First-principles data

We ran r²SCANh on Sn11MgBa4O16 [Pm] and found that its computed band gap is 2.5 eV.
We ran DFT-HSE06 on GdBr2Cl [C2/m] and found that its computed band gap is 5.0 eV.
We ran r²SCAN+U on CrCuTeO6 [Pnn2] and found that its computed band gap is 0.0 eV.
When BaSe2S [P-42_1m] is calculated with DFT-HSE06, the computed band gap is 1.9 eV.
We ran DD-r²SCANH with spin-orbit coupling on SnCu4P10 [R3m] and found that its computed band gap is 0.9 eV.
We ran DFT-HSE06 on SnNa2Se3 [P2_1/c] and found that its computed band gap is 2.3 eV.
We ran r²SCAN+rVV10 on thortveitite-type indium disilicate and found that its computed band gap is 3.6 eV.
We ran DFT-HSE06 on K2P2S6 [Immm] and found that its computed band gap is 2.7 eV.
When CdInAsS [R3m] is calculated with DD-RSH-CAM with spin-orbit coupling, the computed band gap is 1.0 eV.
When skutterudite cobalt triphosphide is calculated with r²SCANh, the computed band gap is 0.2 eV. Measurements on CoP3 (Im-3) find an optical gap of 0.45 eV (at an unstated temperature).
When Ir3Co7 [Amm2] is calculated with DFT-r2SCAN, the computed band gap is 0.0 eV.
We ran DFT-r2SCAN on SnMgY [P-62m] and found that its computed band gap is 0.0 eV.